First-principles data

1. Fe₃Co₂Ni (space group P3̄m1, no. 164): r2SCAN length of lattice vector a 4.015 Å, c-axis length 4.914 Å, ρ_calc 8.328 g/cm^3, ⟨d_NN⟩ 2.449 Å
2. VB3 (space group R-3m), -1.6% uniaxial strain along [1-100]: PBEsol+DMFT calculated E_g 0.0 eV
3. VRuCu₂ (space group P4/mmm, no. 123): PET-OMat-S (machine-learned potential) (remark: without LO-TO splitting) top zone-centre optical mode 253 cm^-1
4. BeCdSnGeP₄ (space group I4̄, no. 82): PBEsol formation enthalpy -0.1 eV per atom
5. InAl₁₁O₁₇ (space group P6₃/mmc, no. 194), +2% equibiaxial strain in (101̄0), other strain components zero: HSE06 calculated minimum direct band gap 4.846 eV
6. LaCo12 (space group I4/mmm): PBEsol+DMFT calculated E_g 0.0 eV
7. C14H20CuF12N2O2 (space group P2/c), at 1.5 GPa: rVV10 lowest optical-branch frequency at the BZ center (negative for an imaginary mode) 34.92 cm^-1
8. ZrMoCN (space group R3m), at 6 GPa: LDA near-Fermi-level density of states (DOS, window half-width ≈ 0.2 eV) 0.368 states/eV per atom, average electron speed at the Fermi level 5.057 10⁵ m/s
9. LaFeCo (space group Imma, no. 74): r2SCAN formation enthalpy 0.1 eV per atom
10. rock salt ScP (space group Fm3̄m, no. 225): WC atomic volume 18 Å^3/atom [measured: volume 18.74 Å³/atom (diffraction)]
11. Ba4TiSn2RuO12 (space group R-3m): r2SCAN formation enthalpy -2.6 eV per atom
12. SrPdTl (space group P6̄2m, no. 189): HSE06 (remark: without LO-TO splitting) top zone-centre optical mode 130 cm^-1
13. BaMn2As2O (space group P4/mmm), spins up-up-down: MS-B86bl net magnetic moment μ 0.4 μB per atom
14. PbMg₄S₃Se₂ (space group Imm2, no. 44): PET-MAD-S 1.6 (machine-learned potential) formation enthalpy -1.3 eV per atom
15. TaNb₂MoCo₈ (space group P3m1, no. 156), at 5 GPa: HSE06 near-Fermi-level density of states (DOS, window half-width ≈ 0.4 eV) 0.498 states/eV per atom, spin polarization near the Fermi level -6.77 %, largest local magnetic moment (spin contribution) 2.192 μB
16. Ir2NiSn (space group P4/mmm): PBEsol (remark: without LO-TO splitting) top zone-centre optical mode 224 cm^-1